Calculated properties

Formula & Space group & System & Method & Result & experiment \\
\hline
cubic barium titanate & - & - & PBEsol & ΔE$_{f}$ -3.22 eV per atom & BaTiO3 (P4mm): formation enthalpy -1653 kJ/mol (298 K) \\
cubic SnTiSr$_{2}$O$_{6}$ & Fm$\bar{3}$m, cubic & - & HSE06 & calculated electronic band gap 4.66 eV & - \\
tetragonal ordered Hf$_{0.75}$Zr$_{0.25}$O$_{2}$ & P$\bar{4}$2m, tetragonal & - & PET-MAD-S 1.6 (machine-learned potential) & atomic volume 11.2 Å³ per atom & - \\
monoclinic Pt$_{3}$CoSi$_{4}$ & Pm, monoclinic & - & PET-OMat-S (machine-learned potential) & G$_{H}$ 75.23 GPa; Hill-averaged Young's modulus 198.2 GPa; Hill-averaged Poisson ratio 0.318; polycrystalline P-wave velocity 5.076 km s⁻¹; transverse wave speed c$_{T}$ in a polycrystalline solid 2.625 km s⁻¹; Debye temperature Θ$_{D}$ from the average sound velocity 359.8 K & - \\
trigonal aluminum antimonate (AlSbO$_{4}$) & P3$_{1}$21, trigonal & -1.5% equibiaxial strain in (0001) & PBE & a-axis length 5.254 Å; c 12.09 Å; ρ 3.668 g/cm^3; average nearest-neighbor distance 1.791 Å; d$_{min}$(Sb–first shell) 1.886 Å; longest Sb–neighbour distance in the first coordination sphere 1.895 Å & - \\
HfZr4N5 & C2/m & on the lattice of HfTi4N5 & PBEsol & calculated electronic band gap 0.00 eV & - \\
monoclinic ordered Ga$_{0.5}$Al$_{1.5}$O$_{3}$ & Cm, monoclinic & - & MACE-MPA-0 (machine-learned potential) & atomic volume 10.0 Å³ per atom & - \\
orthorhombic PtIr$_{5}$W$_{6}$ & Pmm2, orthorhombic & under 5 GPa pressure & PW91 & density of electronic states g(E) within roughly 0.4 eV on either side of the Fermi level 0.585 states/eV per atom & - \\
tetragonal Sn$_{2}$PtLu & P4/mmm, tetragonal & - & WC & density of electronic states g(E) within roughly 0.2 eV on either side of the Fermi level 0.466 states/eV per atom; mean Fermi velocity ⟨v$_{F}$⟩ 6.951 10⁵ m/s & - \\
orthorhombic Cu$_{3}$Co & Cmmm, orthorhombic & under uniaxial strain of +3% in the [100] direction & rSCAN & density of electronic states g(E) within roughly 0.2 eV on either side of the Fermi level 0.445 states/eV per atom; mean Fermi velocity ⟨v$_{F}$⟩ 5.004 10⁵ m/s; near-E$_{F}$ spin polarization -39.58 %; highest spin moment of any atom 1.890 μ_B & - \\
cubic VLiKF$_{6}$ & F$\bar{4}$3m, cubic & - & PET-OMat-S (machine-learned potential) & G$_{H}$ 9.48 GPa; Hill-averaged Young's modulus 26.15 GPa; elastic stiffness constant C$_{11}$ 38.96 GPa; elastic stiffness constant C$_{12}$ 34.39 GPa; elastic stiffness constant C$_{44}$ 21.87 GPa; Hill-averaged Poisson ratio 0.379 & - \\
NaGaTe₂ & I4/mcm & - & PET-OMat-S (machine-learned potential) & lowest optical phonon frequency at Γ (imaginary shown as negative) 49.65 cm⁻¹ & - \\
rhombohedral Mg$_{3}$Cd$_{4}$SeTe$_{6}$ & R3m, rhombohedral & - & PET-MAD-S 1.6 (machine-learned potential) & lowest optical phonon frequency at Γ (imaginary shown as negative) 15.89 cm⁻¹ & - \\
CoPd3Ge2Si2 & Pm & at 9 GPa & PBEsol & atomic volume 13.7 Å³ per atom & - \\
rhombohedral GaInSc$_{2}$O$_{6}$ & R3, rhombohedral & -3% [0001] uniaxial strain, lateral dimensions fixed & HSE06 & calculated minimum vertical band gap 5.141 eV & - \\
rhombohedral ordered Sn$_{0.25}$Si$_{0.25}$Ge$_{0.5}$ & R3m, rhombohedral & +1% equibiaxial strain in (0001) & LDA & atomic volume 24.2 Å³ per atom & - \\
tetragonal ordered Sn$_{0.5}$Ge$_{0.5}$S & P4mm, tetragonal & - & r2SCAN+rVV10 & atomic volume 23.4 Å³ per atom & - \\
monoclinic RhRu & C2, monoclinic & under 4 GPa pressure & AM05 & atomic volume 13.1 Å³ per atom & - \\
Hf2S & P63/mmc & +0.5% biaxial strain in the (11-20) plane & PBE & atomic volume 19.7 Å³ per atom & - \\
Ga2NAs & Pmn21 & - & r²SCAN & atomic volume 16.3 Å³ per atom & - \\
hexagonal dicobalt germanide & - & under 2 GPa pressure & WC & density of electronic states g(E) within roughly 0.2 eV on either side of the Fermi level 1.089 states/eV per atom & - \\
monoclinic MoWZr$_{2}$S$_{8}$ & Pm, monoclinic & +3% equibiaxial strain in (001) & PBE+D3(BJ) & atomic volume 19.8 Å³ per atom & - \\
GaAlO3 & R32 & - & HSE06@PBE & calculated electronic band gap 5.80 eV & GaAlO3 (alloy, R-3c): band gap 6.45 eV (film, XPS energy-loss onset) \\
tetragonal Ni$_{2}$Ca$_{5}$Sb & I4/mcm, tetragonal & - & PBE & a-axis length 7.652 Å; c 14.82 Å & - \\